With MS0, we obtain for YScN2 (Cmmm) a calculated band gap of 0.52 eV.
With AM05, we obtain for Ba₅P₄ (Cmce, no. 64) (-1.5% biaxial strain parallel to (001)) a calculated band gap of 0.91 eV.
Calculations on PbCuAsO₄ (P-1, no. 2) with HSE06 yield a calculated band gap of 3.29 eV.
With LDA, we obtain for tetragonal Cu₂S a calculated band gap of 0.75 eV. Measurements on Cu2S (phase not stated) find a band gap of 1.2 eV (0 K).
Calculations on Pt₂ScYMg (I-4m2, no. 119) (+1% biaxial strain parallel to (001)) with HSE06 yield a calculated band gap of 0.00 eV.
Calculations on wurtzite BP (+0.75% biaxial strain parallel to (11-20)) with PBEsol yield a calculated band gap of 0.82 eV. In the lab, unstrained BP (F-43m) shows a band gap of 2.0 eV (300 K).
Calculations on BiSnCa₂ (P4/mmm, no. 123) with HSE06 yield a calculated band gap of 0.00 eV.
With PBEsol, we obtain for ordered ZnS₀.₅Se₀.₅ (P3m1, no. 156) (at p = 4 GPa) a calculated band gap of 1.66 eV.
With DD-RSH-CAM, we obtain for Cd3ZnSe3Te (Cm) (-0.75% uniaxial strain along [100]) a calculated band gap of 1.75 eV.
With HSEsol, we obtain for Ru₅TiSi₄ (P4/mmm, no. 123) a calculated band gap of 0.00 eV.
With SOGGA11-X, we obtain for Rb3AuI4 (Cmmm) a calculated band gap of 4.80 eV.
With PBEsol+SOC, we obtain for L10 IrTa (uniaxial [100] strain of +1.5%) a calculated band gap of 0.00 eV.
With HSE06, we obtain for SnHf₃O₈ (I-42m, no. 121) a calculated band gap of 5.59 eV.
Calculations on Li₂SiS₃ (Cmc2₁, no. 36) (at p = 6 GPa) with GW (G0W0 from HSE06) yield a calculated band gap of 5.12 eV.
With HISS, we obtain for GaAl₂Co₂Si (Imma, no. 74) a calculated band gap of 0.00 eV.
Calculations on Y₂O₂Te (I4/mmm, no. 139) (-0.8% biaxial strain parallel to (110)) with B3PW91 yield a calculated band gap of 2.17 eV.
With PBEsol+DMFT, we obtain for Ti3Zr (P-6m2) a calculated band gap of 0.00 eV. Experiment gives Ti0.75Zr0.25 (alloy, α (hcp), P63/mmc) a band gap of 0 eV (a metal, no gap).
Calculations on moissanite-6H (SiC) (at p = 5 GPa) with DD-RSH-CAM yield a calculated band gap of 3.14 eV. In experiments on SiC (6H, P63mc) at ambient pressure, the band gap is 3.0 eV (UV-Vis-NIR transmission).
With DD-PBE0, we obtain for NaC₂O₂ (C2/m, no. 12) a calculated band gap of 5.23 eV.
Calculations on SnIn (P4/mmm, no. 123) (under uniaxial strain of +2% in the [100] direction, other dimensions fixed) with r2SCAN+SOC yield a calculated band gap of 0.00 eV. As measured, unstrained SnIn (phase not stated) has a band gap of 0 eV (a metal, no gap).
With LDA, we obtain for half-Heusler SnPdTi a calculated band gap of 0.54 eV.
Calculations on CoPdNi4 (P3m1) (+2.4% uniaxial strain along [11-20]) with r2SCAN+rVV10 yield a calculated band gap of 0.00 eV.
With PBEsol, we obtain for Ni₂ZnSb (Fm-3m, no. 225) a calculated band gap of 0.00 eV.
Calculations on Mg2ZnO3 (I4/mmm) (at 16 GPa) with SCAN+rVV10 yield a calculated band gap of 3.54 eV.
Calculations on NbAlO₄ (P2₁/c, no. 14) (in the ScNbO₄ lattice) with r²SCAN yield a calculated band gap of 2.11 eV.
With HSE06+D3, we obtain for SiSe₂ (Ibam, no. 72) (at p = 8 GPa) a calculated band gap of 1.90 eV. In the lab, SiSe2 (phase not stated) at ambient pressure shows a band gap of 2.4 eV.
Calculations on BiYO₃ (R3c, no. 161) with CAM-B3LYP yield a calculated band gap of 7.51 eV. In the lab, BiYO3 (defective fluorite-type cubic, Fm-3m) shows a smallest direct gap of 3.6 eV (film, spectroscopic ellipsometry and optical transmission).
Calculations on TlSbF4 (C2) (+1% biaxial strain in the (001) plane) with HISS yield a calculated band gap of 5.87 eV.
With r2SCANh+SOC, we obtain for BiFrBr₆ (R-3, no. 148) a calculated band gap of 0.99 eV.
Calculations on SrCaRu2Si2 (P4mm) with PBEsol+DMFT yield a calculated band gap of 0.00 eV.
With r2SCANh, we obtain for shcherbinaite (V₂O₅) a calculated band gap of 3.08 eV. Experiment gives it a band gap of 2.24 eV (single crystal, semiconducting state).
With HSEsol+SOC, we obtain for ordered Mo₀.₇₅W₀.₂₅ (Pm-3n, no. 223) (in the Ta₃W lattice) a calculated band gap of 0.00 eV.